Calculated properties

[PBE0] SnSiS4 (P2): calculated Eg = 3.36 eV
[DFT-LDA] β-MoTe2, (001)-plane biaxial strain: -2.4%: calculated Eg = 0.00 eV [observed: MoTe2 (P21/m): band gap = 0.01 eV (film, 1 layer, Arrhenius fit of resistance near charge neutrality)]
[RPBE+D3] Li3As (P63/mmc), with the lattice vectors of Li3Sb: calculated lowest direct bandgap = 1.198 eV
[DFT (PBEsol)] KBiHf2O6 (P4/mmm): formation energy from the elements = -2.73 eV/atom
[HSE06@PBE] rhombohedral GeTe: calculated lowest direct bandgap = 0.761 eV
[DFT (PBEsol)] Cs2HfCl6 (Fm-3m), (110)-plane biaxial strain: +3%: V/N = 32.0 Å³/atom
[PBE+D4] ZnHgBr4, sheet: hole effective mass (harmonic mean over directions) = 0.776 mₑ
[DFT (PBEsol)] TaHf2C3 (P-3m1), with the lattice vectors of TaNb2C3: mean nearest-neighbour distance = 2.212 Å, ⟨dNN⟩ (Hf site, 6-fold coordination) = 2.239 Å
[PET-OMat-S (machine-learned potential)] GaAlSbBi (P3m1), (0001)-plane biaxial strain: -0.75%: wavenumber of the lowest-lying optical phonon at the Brillouin zone centre (negative if imaginary) = 35.13 cm-1
[HSE06 hybrid DFT] GeSnS3Se (P3m1), on the lattice of ZrSnS3Se: calculated Eg = 0.84 eV
[DFT-LDA] MgCoO2 (Pmmm), +2% equibiaxial strain in (100), other strain components zero: maximum spin magnetic moment on a single atom = 2.247 Bohr magnetons, strain-induced change in total energy = 9.760 meV atom⁻¹, mean in-plane stress (negative in compression) = 9.092 GPa
[GFN1-xTB (tight binding)] 33R-SiC, +3% axial strain along [11-20] at fixed cross-section: hole effective mass (harmonic mean over directions) = 0.872 mₑ [observed: unstrained SiC (phase not stated): hole mass = 1 m_e]
[DFT (PBEsol)] CoPtSi2 (Pmc21): a-axis length = 3.374 Å, cell parameter along the b axis = 5.906 Å, lattice parameter c = 5.275 Å, theoretical density = 9.803 g/cm3, mean nearest-neighbour distance = 2.296 Å, d_min(Si–first shell) = 2.265 Å
[PET-OMat-S (machine-learned potential)] Au2In (P63/mmc): V/N = 19.8 Å³/atom
[PET-MAD-S 1.6 (machine-learned potential)] Sc3CoC4 (Immm), (001)-plane biaxial strain: +1%: V/N = 11.2 Å³/atom [observed: unstrained Sc3CoC4 (Immm): volume = 11.11 Å³/atom (293 K, diffraction)]
[MACE-MPA-0 (machine-learned potential)] In2BAs3 (P3m1), -1% uniaxial strain along [0001]: strain-induced change in total energy = 0.737 meV atom⁻¹, applied uniaxial stress (σ > 0 for tension) = -0.970 GPa